Simulation summary

Cs3F12In5 in Im-3m by r²SCAN+rVV10, from the Fermi surface → average plasma frequency 2.54 eV
orthorhombic PtSi by r²SCAN, from the Fermi surface → average plasma frequency 4.85 eV; vs measured: PtSi (Pnma): plasma energy = 3.69 eV (film, IR ellipsometry)
AsLu2Te in R-3m by r²SCAN+rVV10, from the Fermi surface → average plasma frequency 4.27 eV
B4ScTa in P6/mmm by r²SCAN, from the Fermi surface → average plasma frequency 4.57 eV